First-principles data

orthorhombic Pb₂SnTiS₆ [Amm2] | GGA-PBEsol | average volume per atom 27 Å^3/atom
trigonal ScBAlN₃ [P3m1] | rev-vdW-DF2 (remark: doubtful) | hole effective mass (harmonic mean over directions) 0.731 m0
Td-WTe₂, uniaxial strain ∥ [010]: +1% | r2SCAN+D3(BJ) | average volume per atom 26 Å^3/atom
TiOsP [P-62m], -1% biaxial strain in the (10-10) plane | r²SCAN | average volume per atom 14 Å^3/atom
orthorhombic SnWO₅ [Pmc2₁], uniaxial strain ∥ [001]: -2% | r2SCAN+SOC (remark: doubtful) | hole effective mass (harmonic mean over directions) 4.332 m0
orthorhombic Zr₃AlN [Cmcm], -1.5% biaxial strain parallel to (001), zero out-of-plane strain | GGA-PBE | average nearest-neighbour interatomic distance 2.377 Å | minimum first-shell distance around N 2.241 Å | maximum distance from N to its first-shell neighbors 2.308 Å
cubic Cs₂NaAlCl₆ [Fm3̄m] | PBE0@PBE | calculated direct band gap 6.344 eV
hexagonal ordered W₀.₅Mo₀.₅Se₂ [P6̄m2], +4.5% biaxial strain parallel to (0001), zero out-of-plane strain | PET-OMat-S+D3(BJ) (machine-learned potential) | lowest zone-center optical phonon frequency (negative if imaginary) 18.01 cm^-1
B2 TiRh [Pm-3m] | PET-OMAD-S (machine-learned potential) | ΔHf -0.7 eV/atom; vs observed: TiRh (phase not stated): formation enthalpy -143 kJ/mol (calorimetry at 1400 K, high-temperature mixing calorimetry)
In4P2AsSb [P-4m2], at 8 GPa | GGA-PBE | calculated direct band gap 0.240 eV
tetragonal AgLi₃H₈N₄ [I4̄] | PET-OMAD-S (machine-learned potential) | elastic constant C11 42.42 GPa | elastic constant C12 16.56 GPa | elastic constant C13 14.66 GPa | elastic constant C33 48.71 GPa | elastic constant C44 -6.03 GPa
tetragonal LaOCl [P4/nmm], +3% biaxial strain in the (100) plane | LAK (remark: doubtful) | hole effective mass (harmonic mean over directions) 1.418 m0
tetragonal Hf₂TiSiO₈ [I4̄m2], shear strain of +1.2% between the [110] and [001] directions | GGA-PBE | CBM effective mass 1.70 m0
SnSb₂Te₄, 2D sheet, biaxially strained in plane by +1.2% | GGA-PBEsol | calculated direct band gap 0.813 eV
orthorhombic Lu₂YAl₃O₉ [Cmmm] | GGA-PBE | ΔHf -3.2 eV/atom
tetragonal ordered In₀.₅Ga₀.₅Se [P4/mmm], ε_biax = +4.5% in the (001) plane | GGA-PBEsol | strain component in the direction normal to (001) -3.246 %
delafossite CuInO₂ | HSEsol | calculated direct band gap 2.560 eV
InGaSSe, 2D sheet, biaxially strained in plane by -0.5% | GGA-PBEsol | calculated direct band gap 1.306 eV
lautite (CuAsS) [Pnma], +2% biaxial strain in the (001) plane | GGA-PBE | density of states within about 0.4 eV of the Fermi energy 0.114 states/eV per atom | strain energy per atom 3.879 meV/atom | ⟨σ∥⟩ (tension positive) 1.617 GPa
tetragonal PbTiO3 [P4mm] | GGA-PBEsol | static dielectric constant ε0 78; vs observed: static permittivity 200 (perovskite, approximate value)
monoclinic Li₂VF₅ [C2/c] | PBE+U | unit-cell edge length a 10.22 Å | lattice constant b 5.117 Å | cell parameter along the c axis 7.271 Å | interaxial angle β in the conventional cell 111.0 °
rhombohedral SmLa [R3̄m], uniaxial strain ∥ [11̄00]: +0.75% | GGA-PBE | density of states within about 0.2 eV of the Fermi energy 4.427 states/eV per atom | spin polarization near the Fermi level 64.86 % | highest spin moment of any atom 5.633 μB | strain energy per atom 0.087 meV/atom | σ (uniaxial, tension positive) 0.258 GPa
Cd2SSe [P-4m2] | revPBE+D3(BJ) | K0 54 GPa
Rb4PtPd [R-3m] | GGA-PBEsol | K0 13 GPa
orthorhombic Si₂P₂O [Cmc2₁] | GGA-PBE | CBM effective mass 0.43 m0
Hg3SSe2 [P-3m1] | r²SCAN (remark: doubtful) | ΔHf -0.1 eV/atom
hexagonal K₆ZnTe₄ [P6₃mc] | r²SCAN | calculated energy gap 2.0 eV
rhombohedral ordered PdSe₀.₇₅S₁.₂₅ [R3], ε_biax = -1.6% in the (0001) plane | r²SCAN | density of states within about 0.4 eV of the Fermi energy 0.563 states/eV per atom | strain energy per atom 4.127 meV/atom | ⟨σ∥⟩ (tension positive) -2.232 GPa
tetragonal Ca₂Ni₆P₅ [I4/mmm], at p = 2 GPa | r²SCAN | density of states within about 0.4 eV of the Fermi energy 0.527 states/eV per atom
SiO2 [Pna21], +3% biaxial strain in the (001) plane | GGA-PBE | average volume per atom 16 Å^3/atom; vs observed: unstrained SiO2 (P3121): volume 12.58 Å³/atom (diffraction)
rocksalt TaC, ε_biax = -0.8% in the (001) plane | WC | density of states within about 0.2 eV of the Fermi energy 0.319 states/eV per atom | Fermi velocity averaged over the Fermi surface 9.468 10⁵ m/s
LaNi3Sn2 [P6/mmm] | GGA-PBE | density of states within about 0.2 eV of the Fermi energy 1.026 states/eV per atom